Formula	Space group	System	measured	Method	Remark	Result
Na8Cu4Ti4S15Cl	P-6m2	-	-	GGA-PBEsol	-	near-Fermi-level density of states (DOS, window half-width ≈ 0.4 eV) 0.494 states/eV per atom
TaNO	C2/m	(001) surface, 19.2 Å film	bulk TaNO (C2/m): band gap = 2.03 eV (powder, optical)	rev-vdW-DF2	-	calculated band-gap energy 1.7 eV
YSc3Si6N8O6	Cm	-	-	LDA	doubtful: it includes the strain energy of another functional's geometry	E_f -2.5 eV atom⁻¹
YAlN2	R-3m	(11-20) face, 9.6 Å thick film	-	HSE	-	valence band maximum below the vacuum level 3.9 eV
ordered HfGe0.5Si0.5O4	I-4m2	tantalum on the germanium site (Ta(Ge)), 1/4 substitution	-	HSE	-	calculated widest band gap in the vicinity of the Fermi level 4.678 eV; calculated energy gap between occupied and unoccupied states 1.368 eV; total spin magnetic moment of the cell 1 μB; maximum site-projected spin moment 0.251 μB
PbSiGe2	P3m1	(11-20) surface, 4.1 Å film	-	optB88-vdW	-	surface energy γ 0.6 J/m²
SrPbCl4	R-3m	-	-	PET-OMAD-S (machine-learned potential)	-	volume 28 A^3/atom
GeSi5	P3m1	(11-20) face, 3.9 Å layer with hydrogen surface passivation	-	GGA-PBEsol	-	centre-to-centre vertical distance between the film's highest and lowest atoms other than hydrogen 1.941 Å; smallest separation between two non-hydrogen atoms 2.337 Å
ordered Hf0.5Ti0.5N	P4/mmm	(110) face, 4.4 Å thick film	-	LDA	doubtful: the k-mesh, or the interpolation on it, may be too coarse	near-Fermi-level density of states (DOS, window half-width ≈ 0.2 eV) 0.545 states/eV per atom
FeCo4	I4/mmm	(110) surface, 3.5 Å film	-	GGA-PBEsol	-	near-Fermi-level density of states (DOS, window half-width ≈ 0.2 eV) 1.290 states/eV per atom; spin polarization near the Fermi level -73.21 %; maximum site-projected spin moment 2.847 μB
rhombohedral germanium(II) selenide	-	(11-20) face, 15.7 Å thick film	bulk GeSe (Pnma): smallest direct gap = 1.15 eV (single crystal, room-temperature absorption)	HSE06@PBE	-	calculated minimum direct band gap 0.954 eV
Ge3C	P3m1	(11-20) face, 8.9 Å thick film	-	vdW-DF-cx	doubtful: it includes the strain energy of another functional's geometry	surface energy γ 0.6 J/m²
HfMoS4	Pm	ultrathin sheet, 1-layer slab	-	LDA	-	WF 6.4 eV
ordered CdSe0.5S0.5	Pmn21	(100) face, 8.6 Å thick film	-	revTPSS	-	CBM depth below vacuum 4.2 eV
TiSiC2	P3m1	-	-	HSE	-	calculated widest band gap in the vicinity of the Fermi level 1.678 eV; calculated energy gap between occupied and unoccupied states 1.678 eV
Sr2MnO4	I4/mmm	(001) surface, 18.8 Å film	-	AM05	not the ground state; doubtful	WF 2.7 eV
layered hexagonal aluminium nitride	-	(11-20) face, 5.0 Å thick film	AlN (F-43m): smallest direct gap = 5.93 eV (film, spectroscopic ellipsometry)	HSE	-	calculated minimum direct band gap 3.045 eV
ordered Sn0.5Ge0.5	P63/mmc	(11-20) face, 9.7 Å thick film	-	LDA	-	surface energy γ 0.7 J/m²
filled skutterudite NaFe4Sb12	-	copper on the iron site (Cu(Fe)), 1/8 substitution	-	GGA-PBEsol	-	lattice parameter along the a axis 9.086 Å; ⟨d⟩ from the doped site to its 6 NNs 2.624 Å; atomic volume change ΔΩ/Ω_0 0.400 %
Sc2Ge2Se3S2	P-3m1	-	-	rVV10	-	volume 23 A^3/atom
zinc aluminate (ZnAl2O4)	Cmcm	copper on the zinc site (Cu(Zn)), 1/6 substitution	-	GGA-PBEsol	-	total spin magnetic moment of the cell 0.998 μB; maximum site-projected spin moment 0.589 μB
niobium(III) nitride (NbN)	I41md	(110) face, 7.1 Å thick film	-	SCAN	-	CBM depth below vacuum 2.6 eV
Ba2SrCaTi4O12	I4/mmm	-	-	BLYP	-	highest zone-center phonon frequency of the computed cell 757.9 cm-1
beta-molybdenum monoboride	-	-	-	LDA	-	near-Fermi-level density of states (DOS, window half-width ≈ 0.4 eV) 0.427 states/eV per atom